A free-standing 2D crystal of hafnium disulphide (HfS2) was studied in DFT-PBE, where its a-axis lattice constant equals 3.643 Å and its thickness between the outermost atoms equals 2.890 Å.

Within DFT-PBE, Br substituting for Se in Cu3SbSe4 (space group I-42m) (1 in 16) is found to have an a-axis lattice constant of 5.727 Å, a lattice parameter c of 11.51 Å, an average distance from the dopant site to its 4 nearest neighbors of 2.716 Å and a change in average atomic volume of 0.797 %.

AlAgLi2 (space group F-43m) was studied in DFT-PBEsol, where its a-axis lattice constant equals 6.226 Å. Experimentally, AlAgLi2 (F-43m) has a = 6.35 Å.

Within DFT (r2SCAN), a Ta dopant on a W site in hP12-tungsten diboride (space group P6_3/mmc) (doped with 25% tantalum) is found to have an a-axis lattice constant of 3.021 Å, a lattice parameter c of 14.11 Å, an average distance from the dopant site to its 10 nearest neighbors of 2.394 Å and a change in average atomic volume of 1.559 %.

A Mn dopant on a Ti site in ilmenite FeTiO3 (doped with 12.5% manganese) was studied in DFT-PBEsol, where its a-axis lattice constant equals 5.005 Å, its lattice parameter c equals 13.88 Å, its average distance from the dopant site to its 6 nearest neighbors equals 1.939 Å and its change in average atomic volume equals -0.778 %.

Within DFT-PBEsol, Ca3AsSb (space group Pm-3m) is found to have an a-axis lattice constant of 5.424 Å, a theoretical density of 3.298 g/cm³, a mean nearest-neighbour distance of 2.937 Å and an average bond length from As to its 6 closest atoms of 2.712 Å.

A Br dopant on a Se site (site 2 of 2) in ordered As2Se0.5S0.5 (space group P3m1) (1/6 substitution) was studied in rev-vdW-DF2, where its a-axis lattice constant equals 3.716 Å, its lattice parameter c equals 21.83 Å, its average distance from the dopant site to its 3 nearest neighbors equals 2.917 Å and its change in average atomic volume equals 1.583 %.

An Au dopant on a Pd site (next to 2 In, 3 Mn, 1 Pd and 6 Rh) in InPd2Rh2Mn (space group Pm) (doped with 12.5% gold) was studied in DFT-PBEsol, where its a-axis lattice constant equals 5.501 Å, its b lattice parameter equals 3.922 Å, its lattice parameter c equals 8.241 Å, its average distance from the dopant site to its 12 nearest neighbors equals 2.768 Å and its change in average atomic volume equals 0.748 %.

beta-manganese(IV) oxide was studied in DFT-PBE (remark: not the ground state), where its a-axis lattice constant equals 4.456 Å, its lattice parameter c equals 2.881 Å, its theoretical density equals 5.048 g/cm³, its mean nearest-neighbour distance equals 1.891 Å and its shortest interatomic contact equals 1.891 Å. When it is measured, a = 4.395, c = 2.86 Å (pyrolusite, synthetic, from nitrate, X-ray diffraction) and the density is 5 g/cm³ (pyrolusite (beta, rutile type), approximate value).

Within DFT-PBEsol, a C dopant on a N site (next to 1 In and 5 Sc) in InSc5N6 (space group C2/m) (1/12 substitution) is found to have an a-axis lattice constant of 16.57 Å, a b lattice parameter of 3.202 Å, a lattice parameter c of 5.508 Å, an average distance from the dopant site to its 6 nearest neighbors of 2.267 Å and a change in average atomic volume of 0.900 %.

Within DFT (LDA), a Pt dopant on a Ni site in NiRu (space group R-3m) (biaxially strained by -0.8% in the (0001) plane ({111} in cubic notation), 12.5% replaced by platinum) is found to have an a-axis lattice constant of 2.549 Å, a lattice parameter c of 12.63 Å, an average distance from the dopant site to its 12 nearest neighbors of 2.586 Å and a change in average atomic volume of 1.803 %.

An Al dopant on a Fe site (site 5 of 6) in NiPdCoFe3 (space group P4mm) (doped with 8.33% aluminum) was studied in DFT-PBEsol, where its a-axis lattice constant equals 2.630 Å, its lattice parameter c equals 20.32 Å, its average distance from the dopant site to its 12 nearest neighbors equals 2.511 Å and its change in average atomic volume equals 0.226 %.